Computed values

HfZrNb2O8 in P-4m2, +3% biaxial strain in the (001) plane by r2SCAN (remark: doubtful) => electronic density of states near the Fermi level (within about 0.4 eV) 0.493 states/eV per atom
cinnabar-type CdTe in P3_121, #152, +1.5% biaxial strain in the (0001) plane by Stillinger-Weber (force field) => mean atomic volume 33.0 Å3/atom [lab value: unstrained CdTe (F-43m): volume 34.01 Å³/atom (diffraction)]
FeCoNi6 in P4/mmm by SevenNet-l3i5 (machine-learned potential) => C44 128.6 GPa, Poisson's ratio (Voigt–Reuss–Hill average) 0.316, longitudinal sound velocity vl (polycrystalline) 5.958 km s⁻¹, speed of sound (shear waves, polycrystal) 3.092 km s⁻¹, Debye temperature from elastic constants 464.5 K
tetragonal NiCuAl4 in P4/mmm, #123 by PBE => mean atomic volume 15.8 Å3/atom
bcc Fe by rVV10 => net spin moment 2.11 μB/atom [lab value: saturation moment per atom 2.219 μB (bcc)]
monoclinic GeSiN2O in Cm, #8, -0.5% uniaxial strain along [100] by PET-MAD-S 1.6 (machine-learned potential) => mean atomic volume 12.7 Å3/atom
cubic Hf3GeO8 in P-43m, #215 by PBEsol (remark: doubtful: two programs disagree under PBEsol) => low-frequency dielectric constant 20.2
hexagonal NbVN2 in P-6, #174, -3% biaxial strain in the (0001) plane by PET-OMat-S (machine-learned potential) => strain energy per atom 42.66 meV/atom, half-trace of the in-plane stress tensor (compression negative) -24.40 GPa
monoclinic TiTa3Nb2C3 in Cm, #8 by r2SCAN => electronic density of states near the Fermi level (within about 0.2 eV) 0.351 states/eV per atom
orthorhombic B4NPAs2 in Pmm2, #25, at 6 GPa by PBE+D3(BJ) => b 6.063 angstrom, theoretical density 3.882 g/cm³, mean nearest-neighbor separation 1.712 angstrom, (V − V0)/V0 -13.67 %
tetragonal TaWC2 in P4/mmm, #123, on the lattice of TaNbC2 by PET-OMat-S (machine-learned potential) => modulus of rigidity (Hill average) 155.0 GPa, Young's modulus (Voigt–Reuss–Hill average) 391.1 GPa, C11 481.7 GPa, C12 210.0 GPa, C13 136.0 GPa, C33 532.2 GPa
monoclinic La2MnRhAl2 in P2_1/m, #11 by PBE => mean atomic volume 21.6 Å3/atom